DFT results

Q: What does PBE0@PBE give for a two-dimensional (2D) nanosheet of aluminium nitride (AlN) (-0.8% uniaxial strain along a shortest lattice vector)?
A: The ionisation energy is 6.62 eV.

Task: estimate the MACE-MPA-0+D3(BJ) (machine-learned potential) result for InAlAsSb [Pmm2] (+2.4% uniaxial strain along [001]) (remark: without LO-TO splitting).
Answer: highest-frequency Γ mode without LO–TO splitting 315 1/cm

Q: What does SevenNet-l3i5 (machine-learned potential) give for Co3O4 [Fd-3m] (-0.75% biaxial strain in the (111) plane) (remark: not the ground state)?
A: The E(ε) − E(0) is 0.885 meV atom⁻¹ and the average in-plane normal stress (+ tensile, − compressive) is -1.973 GPa.

Task: estimate the DFT-PBEsol result for KAlTe₂ [I4/mcm, tetragonal] (-1% biaxial strain in the (001) plane).
Answer: computed E_g 1.59 eV

Task: estimate the PBEsol+D3 result for Cd₂HgSeTe₂ [I4̄m2, tetragonal] (remark: without LO-TO splitting).
Answer: highest-frequency Γ mode without LO–TO splitting 188 1/cm

Q: What does DFT-PBEsol give for LaMn₂Ge₂ [I4/mmm, tetragonal]?
A: The cell length a is 3.998 Å, the c lattice constant is 10.92 Å, the density ρ is 7.499 g/cc and the average nearest-neighbor distance is 2.557 Å.
When LaMn2Ge2 (I4/mmm) is measured, a = 4.19, c = 10.95 Å (single crystal, X-ray diffraction).

Q: What does PBE+U give for Gd₃In₂Cu₅Se₈ [Cm, monoclinic]?
A: The magnetic moment per atom is 1.17 μB per atom.

Q: What does DFT-PBEsol give for Zn₂SSe [R3m, rhombohedral]?
A: The total (electronic + ionic) dielectric constant is 9.7.

Task: estimate the DFT-PBE result for GeSi₂N₄ [Pm, monoclinic] (+1.2% biaxial strain in the (100) plane).
Answer: cell length a 7.772 Å, b lattice parameter 3.021 Å, c lattice constant 7.907 Å, density ρ 3.829 g/cc, average nearest-neighbor distance 1.769 Å and shortest N–neighbor distance in the first coordination shell 1.734 Å

Task: estimate the PBE+D3(BJ) result for CdCl2-type nickelous chloride [R3̄m, rhombohedral] (-3% biaxial strain in the (0001) plane).
Answer: ε_zz (z normal to the (0001) plane) 2.059 %

Task: estimate the PET-OMat-S (machine-learned potential) result for RbKLa2S4 [C2/m].
Answer: volume 30.3 A^3/atom

Task: estimate the r2SCAN+SOC result for HfZrVN₃ [P3m1, trigonal] (remark: doubtful).
Answer: volume 10.8 A^3/atom

Task: estimate the revPBE result for a two-dimensional (2D) nanosheet of tantalum(IV) telluride (TaTe₂).
Answer: electron work function 4.27 eV

Task: estimate the PET-OMat-S (machine-learned potential) result for Sc₃SnGe [Pm3̄m, cubic].
Answer: longitudinal sound velocity v_l (polycrystalline) 5.127 km/s, transverse sound velocity v_t of the polycrystalline aggregate 2.946 km/s and θ_D^el 331.6 K

Task: estimate the MS2 result for zinc-blende niobium(III) nitride.
Answer: density of states within about 0.2 eV of the Fermi energy 0.712 states/eV per atom and mean Fermi velocity ⟨v_F⟩ 3.700 10⁵ m/s

Task: estimate the PET-OMAD-S (machine-learned potential) result for MgIr₂O₄ [Fd3̄m, cubic] (+1% biaxial strain in the (001) plane).
Answer: volume 11.6 A^3/atom

Q: What does DFT-PBE give for a sheet of WMoTe4 (+2.4% biaxial strain in its plane) (remark: doubtful)?
A: The density of states within about 0.2 eV of the Fermi energy is 0.169 states/eV per atom.

Task: estimate the vdW-DF result for Hf₃V₂Se₆Te₄ [P3m1, trigonal].
Answer: magnetic moment per atom 0.15 μB per atom

Q: What does PET-OMat-S (machine-learned potential) give for Fe6PtCu [P4/mmm]?
A: The elastic constant C44 is 92.86 GPa, the isotropic Poisson ratio (VRH) is 0.355, the longitudinal sound velocity v_l (polycrystalline) is 4.417 km/s, the transverse sound velocity v_t of the polycrystalline aggregate is 2.092 km/s and the θ_D^el is 303.5 K.

Task: estimate the PET-OMat-S (machine-learned potential) result for AuAg₃ [R3̄m, rhombohedral].
Answer: volume 17.8 A^3/atom

Q: What does PET-OMat-S (machine-learned potential) give for Cu₃Zn₂Al [P4/mmm, tetragonal]?
A: The polycrystalline shear modulus in the Voigt-Reuss-Hill approximation is 36.01 GPa, the Young's modulus E in the Hill approximation is 97.99 GPa, the elastic constant C11 is 126.0 GPa, the elastic constant C12 is 114.0 GPa, the elastic constant C13 is 110.5 GPa and the elastic constant C33 is 133.9 GPa.

Q: What does PBE+D3(BJ) give for AlB₇N₈ [Imm2, orthorhombic] (remark: doubtful)?
A: The effective mass of electrons is 0.72 mₑ.

Q: What does HSE06@PBE give for 4H-carborundum [P6₃mc, hexagonal] (+1.5% biaxial strain in the (0001) plane, other dimensions held)?
A: The computed E_g is 3.16 eV.
Experimentally, unstrained SiC (4H, P63mc) has a band gap of 3.3 eV (indirect).

Q: What does vdW-DF-cx give for HfSiCSn [Pmm2, orthorhombic] (on the lattice of PbSiCSn)?
A: The density of states within about 0.2 eV of the Fermi energy is 0.718 states/eV per atom and the mean Fermi velocity ⟨v_F⟩ is 3.384 10⁵ m/s.